Calculated properties

| Compound | Space group | Case | Theory | Remark | Highest optical phonon frequency at Γ [cm⁻¹] | lab value |
|---|---|---|---|---|---|---|
| ordered In0.5Al0.5N | P3m1, #156 | under biaxial strain of +1% in the (0001) plane, other dimensions fixed | DFT-PBEsol | without LO-TO splitting | 690 | - |
| WS2 | P63/mmc | +2.4% biaxial strain in the (0001) plane | optB86b-vdW | without LO-TO splitting | 421 | unstrained WS2 (P63/mmc): highest zone-centre phonon = 438.3 cm⁻¹ (powder, 300 K, infrared reflectance) |
| SnGeSi2O8 | Pmmm | - | rigid-ion Morse (force field) | without LO-TO splitting | 1007 | - |
| Tl2CuInCl6 | P-3m1 | - | MACE-MPA-0 (machine-learned potential) | without LO-TO splitting | 255 | - |
| lanthanum lutetium aluminum oxide (LaLuAl2O6) | R32, #155 | - | MACE-MPA-0 (machine-learned potential) | without LO-TO splitting | 739 | - |
| Sr2SbCl | P4/mmm, #123 | - | SevenNet-l3i5 (machine-learned potential) | without LO-TO splitting | 185 | - |
| vanadium molybdenum carbide (VMoC2) | P4/mmm, #123 | - | PET-MAD-S 1.6 (machine-learned potential) | without LO-TO splitting | 562 | - |
| ordered Si0.5Ge0.25Sn0.25 | Pmm2, #25 | (001) in-plane biaxial strain of +3% | GFN1-xTB (tight binding) | without LO-TO splitting | 433 | - |
| Si5C3 | P-43m, #215 | (001) in-plane biaxial strain of -3% | DFT-PBE | without LO-TO splitting | 702 | - |
| hcp elemental ruthenium | - | (10-10) in-plane biaxial strain of -1.6% | PW91 | without LO-TO splitting | 282 | - |
| AgH4YO4 | P2/m | - | MACE-MPA-0+D3(BJ) (machine-learned potential) | without LO-TO splitting | 3729 | - |
| TaSbO5 | Pm, #6 | - | PET-OMAD-S (machine-learned potential) | without LO-TO splitting | 861 | - |
| Ba3In2O5F2 | I4/mmm | - | DFT-PBEsol | without LO-TO splitting | 674 | - |
| ordered Mg0.2Cd0.2Zn0.6Se | R3m, #160 | - | MACE-MPA-0+D3(BJ) (machine-learned potential) | without LO-TO splitting | 317 | - |
| trititanium aluminide (Ti3Al) | P63/mmc, #194 | +2.4% [0001]/[1-100] shear strain | DFT-r2SCAN | without LO-TO splitting | 323 | - |
| fluorite-type cobalt disilicide | - | under biaxial strain of +1.6% in the (110) plane, other dimensions fixed | DFT (LDA) | without LO-TO splitting | 331 | - |
| ordered InP0.5Sb0.5 | P-4m2, #115 | - | PET-OMat-S (machine-learned potential) | without LO-TO splitting | 262 | - |
| Zn2PBr | R3m, #160 | under biaxial strain of +2% in the (0001) plane, other dimensions fixed | PET-MAD-S 1.6+D3(BJ) (machine-learned potential) | without LO-TO splitting | 372 | - |
| ordered KTa0.5Nb0.5O3 | P4/mmm, #123 | - | DFT-PBE | without LO-TO splitting | 786 | - |
| magnesium cadmium zinc sulfide (MgCd3Zn2S6) | P3m1, #156 | - | PET-OMat-S (machine-learned potential) | without LO-TO splitting | 369 | - |
| beryllium cadmium mercury sulfide (BeCd2HgS4) | Pm, #6 | - | PET-OMAD-S (machine-learned potential) | without LO-TO splitting | 531 | - |
| ZrPbO2Se | P4/mmm, #123 | at 7.5 GPa | PET-OMat-S (machine-learned potential) | without LO-TO splitting | 455 | - |
| nickel disilicide (NiSi2) | Fm-3m, #225 | +2.4% axial strain in the [001] direction | DFT-PBE | without LO-TO splitting | 324 | - |
| wurtzite ZnO | P63mc | -2% uniaxial strain along [1-100] | DFT (LDA) | without LO-TO splitting | 559 | unstrained ZnO (P63mc): highest zone-centre phonon = 551.7 cm⁻¹ (single crystal, 10 K, inelastic neutron scattering) |
| intermetallic NbCo2Ga | P4/mmm, #123 | - | PET-OMat-S (machine-learned potential) | without LO-TO splitting | 229 | - |
| palladium nickel silicide (PdNiSi) | P63/mmc, #194 | - | PET-OMat-S (machine-learned potential) | without LO-TO splitting | 363 | - |
| ZrHf4CN4 | R3m, #160 | - | PET-MAD-S 1.6 (machine-learned potential) | without LO-TO splitting | 596 | - |
| sodium lanthanum zirconium oxide (NaLaZr2O6) | Amm2, #38 | - | MACE-MPA-0 (machine-learned potential) | without LO-TO splitting | 775 | - |
| indium(II) selenide (InSe) | - | freestanding sheet, biaxially strained in plane by +2% | PET-OMat-S (machine-learned potential) | without LO-TO splitting | 208 | - |
| zinc-blende GaSb | F-43m | +3% biaxial strain in the (001) plane | vdW-DF2 | without LO-TO splitting | 171 | GaSb (F-43m): highest zone-centre phonon = 226 cm⁻¹ (by Raman scattering, on a bulk sample) |
| caesium hexafluoroarsenate (CsAsF6) | R-3, #148 | - | PET-OMAD-S (machine-learned potential) | without LO-TO splitting | 662 | - |
| ordered Si0.5Ge0.5 | P-6m2, #187 | (0001) in-plane biaxial strain of +1.6% | DFT-r2SCAN | without LO-TO splitting | 466 | Si0.5Ge0.5 (diamond-type random alloy, Fd-3m): highest zone-centre phonon = 490 cm⁻¹ (film, 300 K, Raman scattering) |